Simulation summary

B2 RuTi [Pm-3m] (+1.2% (111) biaxial strain) was studied in PBE (remark: without LO-TO splitting), where its highest zone-center phonon equals 221 cm-1.

Within LDA, Ga2S5Sn2 [P-3m1] is found to have a density of states within about 0.2 eV of the Fermi level of 0.186 states/eV per atom, an elastic constant C11 of -26.06 GPa, an elastic constant C12 of 162.1 GPa, an elastic constant C13 of 32.17 GPa, an elastic constant C33 of 65.08 GPa and an elastic constant C44 of -2.64 GPa.

When unstrained AlF3 (R-3c) is measured, the band gap is 11.0 eV (approximate value). rhombohedral aluminium fluoride (ε_biax = +3% in the (0001) plane, all other strains zero) was studied in HSE06@PBE, where its theoretical band gap equals 9.9 eV.

Within GFN1-xTB (tight binding), HfTi3O8 [Cmmm] (+3% biaxial strain in the (010) plane) is found to have a theoretical band gap of 1.4 eV.

Within PBEsol, L10 NiPt [P4/mmm] is found to have a density of 16.51 g/cm³, a mean distance to the nearest neighbour of 2.561 Å, a lattice constant a of 3.086 Å, a lattice constant c of 2.681 Å and a mean distance from the Pt site to its 8 nearest neighbours of 2.561 Å.

Cs2I6PbSn [P4/m] (-1% (001) biaxial strain) was studied in PBEsol, where its strain normal to the (001) plane equals 0.477 %.

Within PBE, CuNiO2 [Pmmm] is found to have a magnetic moment of 0.0 μB/atom.

In the lab, Mg0.5Zn0.5O (alloy) shows a band gap of 4.5 eV (film, metastable solid solution). ordered Mg0.5Zn0.5O [R3m] (-2.25% (10-10) biaxial strain) was studied in PBEsol+D3(BJ), where its theoretical band gap equals 1.6 eV.

Hf3NbS8 [I-42m] was studied in SevenNet-l3i5 (machine-learned potential), where its volume equals 20 Å³/atom.

Measurements on PbSnO3 (Fd-3m) find a band gap of 2.8 eV (powder, UV-vis diffuse reflectance). lead metastannate [Amm2] was studied in GW (G0W0@PBE), where its theoretical smallest direct gap equals 3.111 eV.

CdO6Sc2Sn [P-6m2] was studied in LDA, where its elastic constant C44 equals 48.25 GPa, its Poisson's ratio (Hill average) equals 0.402, its longitudinal speed of sound in a polycrystal equals 5.928 km/s, its transverse speed of sound in a polycrystal equals 2.405 km/s and its elastic Debye temperature equals 348.0 K.

Within LDA, Ga2GeTe4 [I-4m2] is found to have a formation energy of -0.1 eV/atom.

In the lab, unstrained HfC (Fm-3m) shows a Poisson's ratio of 0.17 (298 K, approximate value). In the lab, unstrained HfC (NaCl type, Fm-3m) shows a Debye temperature of 461 K (298 K, diffraction, X-ray Debye-Waller factors). hafnium monocarbide [Fm-3m] (in the HfN lattice) was studied in PBE, where its Poisson's ratio (Hill average) equals 0.222, its longitudinal speed of sound in a polycrystal equals 6.715 km/s, its transverse speed of sound in a polycrystal equals 4.012 km/s and its elastic Debye temperature equals 581.2 K.

Within PBEsol, ordered Ba0.75Sr0.25SnO3 [Pmm2] (uniaxial strain ∥ [100]: +2.4%) is found to have an energy relative to the unstrained cell of 5.495 meV/atom and a uniaxial stress, positive in tension of 5.406 GPa.

InN4Y3 [R-3m] was studied in AM05, where its volume equals 14 Å³/atom.

Within LDA, ordered Sn1.5GeSi0.5N4 [Pm] (+2% (001) biaxial strain) is found to have a theoretical band gap of 0.9 eV.